With DFT (PBEsol), we obtain for Li2TaNbO6 (R3) a direction-averaged hole mass mh (harmonic mean) of 2.063 m0. Calculations on 3R-WSe2 with rev-vdW-DF2 yield an elastic stiffness c33 of 44.61 GPa and an elastic stiffness c44 of 15.63 GPa. With DFT (PBEsol), we obtain for MnS2 (Pa-3) (ε = -2.25% along [111], all other strain components zero) a density of states N(E) averaged over approximately EF ± 0.4 eV of 0.634 states/eV per atom, a spin polarisation in the vicinity of the Fermi level of -94.12 %, a maximum spin magnetic moment on a single atom of 1.109 μ_B, an E_strained − E_unstrained of 6.204 meV per atom and an applied uniaxial stress (σ > 0 for tension) of -6.317 GPa. Measurements on unstrained MnS2 (pyrite, Pa-3) find an ordered moment of 5 μB (for Mn). Calculations on SnHfO3 (Pm-3m) (at 6 GPa) with PBE0@PBE yield a calculated Eg of 3.35 eV. Calculations on a sheet of SnSe with HSE06@PBE yield a valence band maximum below the vacuum level of 4.49 eV. Calculations on SiC7 (P-43m) (+2% biaxial strain in the (001) plane, other dimensions held) with DFT (PBE) (remark: without LO-TO splitting) yield a maximum zone-center phonon frequency (no LO-TO splitting) of 1171 cm⁻¹. Calculations on Mg2CdZnO4 (Pm) ((001) plane strained biaxially by +0.8%) with DFT (PBE) yield a lattice parameter a of 5.433 Å, a cell length b of 3.387 Å, a lattice constant c of 5.844 Å, a mass per unit volume of 4.484 g/cm3, an average nearest-neighbor distance of 2.016 Å and a d_min(Zn–first shell) of 1.991 Å. Calculations on α-Si3N4 ((11-20) plane strained biaxially by -1%) with DFT (PBEsol) yield an E_strained − E_unstrained of 3.019 meV per atom and an average in-plane normal stress (+ tensile, − compressive) of -4.622 GPa. With vdW-DF-cx, we obtain for Hf2Zr3Ti3N8 (P2/m) ((001) biaxial strain, ε∥ = -4.5%, ε⊥ = 0) a density of states N(E) averaged over approximately EF ± 0.4 eV of 0.308 states/eV per atom, an E_strained − E_unstrained of 115.0 meV per atom and an average in-plane normal stress (+ tensile, − compressive) of -42.71 GPa. With PET-OMAD-S (machine-learned potential), we obtain for Hg2SSe (P3m1) a bulk elastic modulus of 53 GPa. With DFT (PBE), we obtain for ZrMn6Si6 (P6/mmm) a magnetization M of 0.80 μB/atom. Calculations on spinel Sn3N4 (Fd-3m) with DFT (PBEsol) yield a formation energy per atom of 0.08 eV atom⁻¹. With SevenNet-l3i5 (machine-learned potential), we obtain for Ba2SnNbO6 (P4/mmm) (remark: without LO-TO splitting) a maximum zone-center phonon frequency (no LO-TO splitting) of 541 cm⁻¹. Calculations on HfZr2TiSi4 (Pm) ((001) plane strained biaxially by +3%) with vdW-DF2 yield a density of states N(E) averaged over approximately EF ± 0.2 eV of 0.306 states/eV per atom, an E_strained − E_unstrained of 21.40 meV per atom and an average in-plane normal stress (+ tensile, − compressive) of 6.124 GPa. Calculations on B2 NiAl (Pm-3m) (-2.4% uniaxial strain along [001]) with PET-OMat-S (machine-learned potential) yield a frequency of the lowest Γ-point optical mode (negative values denote imaginary frequencies) of 294.1 cm⁻¹. With MACE-MPA-0 (machine-learned potential), we obtain for Y3AlO6 (Cm) a frequency of the lowest Γ-point optical mode (negative values denote imaginary frequencies) of 77.99 cm⁻¹. Calculations on Mg2CdGe3O6 (Cm) (under 9 GPa) with DFT (PBEsol) yield an average volume per atom of 11.9 Å^3/atom. Calculations on SnCO4 (I-4) ((001) plane strained biaxially by +2.4%) with DFT (PBE) yield an εs of 7.8. With DFT (PBE), we obtain for an isolated sheet of GeBi2Te4 (keeping the MnBi2Te4 lattice) an EA of 4.00 eV. Calculations on wurtzite InP (P63mc) (+1.5% uniaxial strain along [0001]) with DFT (PBE) yield a direction-averaged hole mass mh (harmonic mean) of 0.107 m0, an E_strained − E_unstrained of 1.826 meV per atom and an applied uniaxial stress (σ > 0 for tension) of 1.571 GPa. When InP (P63mc) is measured, the hole mass is 0.81 m_e (nanostructure, along c, magneto-photoluminescence up to 29 T). With DFT-LDA, we obtain for an isolated sheet of CrTe2 a magnetization M of 0.77 μB/atom. With SevenNet-0+D3(BJ) (machine-learned potential), we obtain for Hf2Zr3O10 (R-3m) an elastic stiffness c44 of 132.8 GPa, an isotropic Poisson ratio (VRH) of 0.316, an aggregate compressional wave velocity VP of 6.792 km s⁻¹, a S-wave velocity of the polycrystalline material of 3.525 km s⁻¹ and an elastic Debye temperature θD of 528.1 K. Calculations on CoVO4 (Cmmm) ((010) plane strained biaxially by +1%) with DFT (PBEsol) yield a distance from V to its farthest first-shell neighbor of 1.895 Å and an out-of-plane strain normal to (010) of -0.429 %. Calculations on MgZnSSe (Pmm2) (ε_[001] = +2%, uniaxial) with PBEsol+SOC yield a direction-averaged hole mass mh (harmonic mean) of 0.407 m0. Calculations on Hf2Zr3N5 (R-3m) with r2SCAN meta-GGA yield an average volume per atom of 11.9 Å^3/atom. Calculations on PbGeCO (P3m1) with MACE-MPA-0+D3(BJ) (machine-learned potential) yield an average volume per atom of 15.7 Å^3/atom. Calculations on alpha-quartz SiO2 (P3221) with BKS (force field) yield an energy difference ΔE with respect to the P3121 phase of 0.00 meV per atom. Calculations on Ge2InSbTe5 (P3m1) (+3% uniaxial strain along [1-100]) with rVV10 yield an E_strained − E_unstrained of 3.400 meV per atom and an applied uniaxial stress (σ > 0 for tension) of 1.208 GPa. Calculations on RuRh (P-6m2) with DFT-LDA yield a density of states N(E) averaged over approximately EF ± 0.2 eV of 1.074 states/eV per atom and an average vF of 4.759 10⁵ m/s. Calculations on CrSi2 (P6422) (ε_[0001] = +2.4%, uniaxial) with DFT (PBEsol) yield an average volume per atom of 11.7 Å^3/atom. In the lab, unstrained CrSi2 (P6422) shows a volume of 12.02 Å³/atom (diffraction). With AM05, we obtain for PbCdSeTe (R3m) (remark: without LO-TO splitting) a maximum zone-center phonon frequency (no LO-TO splitting) of 128 cm⁻¹. Calculations on an isolated sheet of ScSbSeTe2 (under an in-plane biaxial strain of -1.2%) with revTPSS (remark: doubtful) yield a valence band maximum below the vacuum level of 5.68 eV.